Calculated properties

## MnP-type FeAs [Pnma]
r2SCAN results
volume: 14.0 Å³ per atom
measured: volume = 13.81 Å³/atom (diffraction)

## BaLa₂O₄ [Fd-3m]
r2SCAN results
volume: 20.6 Å³ per atom